At the DFT (LDA) level, wollastonite-type calcium metagermanate shows a theoretical largest gap near EF of 3.527 eV and a theoretical highest occupied to lowest unoccupied eigenvalue gap of 3.527 eV.
According to DFT-PBEsol, a neutral Te interstitial in Cd2Zn2Se3Te (space group Pm, no. 6) (supercell size: 32 atoms) has a theoretical largest gap near EF of 0.611 eV and a theoretical highest occupied to lowest unoccupied eigenvalue gap of 0.611 eV.
As measured, undoped Mg3N2 (Ia-3) has a band gap of 2.8 eV. At the DFT-HSE06 level, Ru replacing Mg in anti-bixbyite trimagnesium dinitride (1-in-24 replacement) shows a theoretical largest gap near EF of 1.185 eV and a theoretical highest occupied to lowest unoccupied eigenvalue gap of 1.185 eV.
According to vdW-DF-cx, SrAsH (space group P21/m, no. 11) has a theoretical largest gap near EF of 0.631 eV and a theoretical highest occupied to lowest unoccupied eigenvalue gap of 0.631 eV.
At the DFT-HSE06 level, a neutral Be vacancy in BeGaAlSe4 (space group I-4) (56-atom cell) shows a theoretical largest gap near EF of 1.480 eV and a theoretical highest occupied to lowest unoccupied eigenvalue gap of 1.480 eV.
According to DFT (LDA), S replacing Se (site 1 of 7) in cadmium zinc selenide (Cd5Zn2Se7) (space group Cm, no. 8) (1-in-21 replacement) has a theoretical largest gap near EF of 0.341 eV and a theoretical highest occupied to lowest unoccupied eigenvalue gap of 0.341 eV.
As measured, undoped Si3N4 (P31c) has an optical gap of 5.6 eV (powder, diffuse reflectance edge). According to HISS, Li replacing Si (site 1 of 2) in alpha-trisilicon tetranitride (space group P31c, no. 159) (1-in-24 replacement) has a theoretical largest gap near EF of 3.892 eV, a theoretical highest occupied to lowest unoccupied eigenvalue gap of 2.111 eV, a M_tot per cell of 3 Bohr magnetons and a maximum local spin moment of 0.617 Bohr magnetons.
At the optB88-vdW level, Sc2GaAl2N5 (space group R3m) shows a theoretical largest gap near EF of 1.127 eV and a theoretical highest occupied to lowest unoccupied eigenvalue gap of 1.127 eV.
As measured, undoped Cu2HgGeS4 (high-temperature orthorhombic, Pmn21) has a band gap of 1.6 eV. According to DFT-HSE06, O replacing S in stannite Cu2HgGeS4 (space group I-42m, no. 121) (1-in-16 replacement) has a theoretical largest gap near EF of 0.909 eV and a theoretical highest occupied to lowest unoccupied eigenvalue gap of 0.909 eV.
At the DFT-HSE06 level, a neutral Cd-site vacancy (next to 2 S and 2 Se) in Cd2Zn4S5Se (space group Cm, no. 8) (supercell size: 36 atoms) shows a theoretical largest gap near EF of 1.760 eV and a theoretical highest occupied to lowest unoccupied eigenvalue gap of 1.760 eV.
When NaCrSe2 (R-3m) is measured, the ordered moment is 2.36 μB (for Cr, powder neutron diffraction). According to r2SCAN0, NaCrSe2 (space group P-3m1) has a theoretical largest gap near EF of 2.299 eV, a theoretical highest occupied to lowest unoccupied eigenvalue gap of 2.299 eV and a maximum local spin moment of 3.187 Bohr magnetons.
At the SCAN+rVV10 level, P substituting for Sb in Ag3SbSe3 (space group R-3) (1 in 4) shows a theoretical largest gap near EF of 0.610 eV and a theoretical highest occupied to lowest unoccupied eigenvalue gap of 0.610 eV.